compound, space group, system, method, remark, computed E_g [eV], experimental value
GaSc₂YN₄, "P1, triclinic", "Cm chemical order, 46% hetero-pairs", hybrid DFT (HSE06), -, 1.7, -
Fe2Ga, P-3m1, -, DFT-LDA, -, 0.0, -
VTi₂SSe₅, "P3m1, trigonal", -, sX-LDA, -, 0.0, -
ordered Si₀.₅Ge₀.₅S₂, "I-4, tetragonal", -1% biaxial strain parallel to (100), HSE12s, -, 3.8, -
Nb₂Zr₂Ge₃, "C2/m, monoclinic", -, HISS, -, 0.0, -
A15 Ti₃Sb, -, "-2.4% biaxial strain parallel to (001), zero out-of-plane strain", revTPSS, -, 0.0, "unstrained Ti3Sb (A15, Pm-3n): band gap = 0 eV (a metal, no gap)"
PbCdSn2Se4, Cmmm, -, DFT (PBEsol), -, 0.0, -
MgCr3VTe8, R3m, -, hybrid DFT (HSE06), -, 0.0, -
MoNiF₆, "R-3, rhombohedral", -, hybrid DFT (HSE06), -, 2.3, -
ScHfCoNi, F-43m, +1.12% shear strain between [001] and [110], hybrid DFT (HSE06), -, 0.0, -
HgBa₂As₂, "Cmc2₁, orthorhombic", -, GW (G0W0 from r²SCAN), -, 0.6, -
V₄WTa₅, "P4/mmm, tetragonal", -, AM05, -, 0.0, -
ordered In₀.₅Al₀.₅Se₀.₇₅Te₀.₂₅, "Pm, monoclinic", -, DFT-LDA, -, 0.7, -
lanthanum, "I4/mmm, tetragonal", -, hybrid DFT (HSE06), -, 0.0, "La (fcc, Fm-3m): band gap = 0 eV (a metal, no gap)"
BiOsBa₂O₆, "R-3, rhombohedral", -, GW (G0W0 from r²SCAN), -, 1.9, -
Pt₃Ta₄, "P6/mmm, hexagonal", -, v2-sregTM, -, 0.0, -
PtCrF₆, "P-31c, trigonal", -, hybrid DFT (HSE06), -, 1.6, -
MgZnBiSbN4, Pc, +1% biaxial strain in the (001) plane, hybrid DFT (HSE06), -, 1.7, -
Mo₃Ni₂O₈, "P6₃mc, hexagonal", -1% uniaxial strain parallel to [0001], DFT (PBEsol), doubtful: a label or description may not fit the structure that was computed, 0.0, "unstrained Mo3Ni2O8 (polar hexagonal A2Mo3O8 (kamiokite type), P63mc): band gap = 1.7 eV (single crystal, optical transmittance)"
Si2H2Cl4, P21/c, +1.5% uniaxial strain along [001], RS-DDH, -, 7.5, -
TiS₂Br₂, "C2/m, monoclinic", in the unit cell of ZrS₂Br₂, CAM-B3LYP, -, 5.0, -
Ge2Sb2Se5, P-3m1, P-3m1 order with 43% unlike pairs, DFT-LDA, -, 0.0, -
ZnMg₂BN₃, "P6₃/mmc, hexagonal", "-2.25% biaxial strain parallel to (0001), zero out-of-plane strain", hybrid DFT (HSE06), -, 2.2, -
GaNaPH, "P6₃mc, hexagonal", -, DFT (r2SCAN), -, 2.4, -
Y3NbO7, Cmcm, +0.8% biaxial strain in the (001) plane, hybrid DFT (HSE06), -, 4.5, -
LiH₃O₂, "C2/m, monoclinic", +1.5% biaxial strain parallel to (001), r²SCANh, -, 6.4, -
PtNiSr₂O₆, "P-3m1, trigonal", in the unit cell of Ba₂NiPtO₆, DD-PBE0, -, 2.7, -
CdAl₅Ag₉, "R3, rhombohedral", -, hybrid DFT (HSE06), -, 0.0, -
CuNiCo₂, "P2₁/m, monoclinic", -3% uniaxial strain parallel to [100], hybrid DFT (HSE06), -, 0.0, -
C40 tungsten disilicide, -, "+2% [0001] uniaxial strain, lateral dimensions fixed", M06-2X, -, 2.6, "WSi2 (hexagonal, P6222): band gap = 0.4 eV (film, thermal gap from intrinsic region above 800 K, metastable phase, sheet resistivity vs temperature)"
FeHfSi, "P4/nmm, tetragonal", -, hybrid DFT (HSE06), -, 0.0, -
MoPd4, I4/m, +1% biaxial strain in the (001) plane, DFT (r2SCAN), -, 0.0, -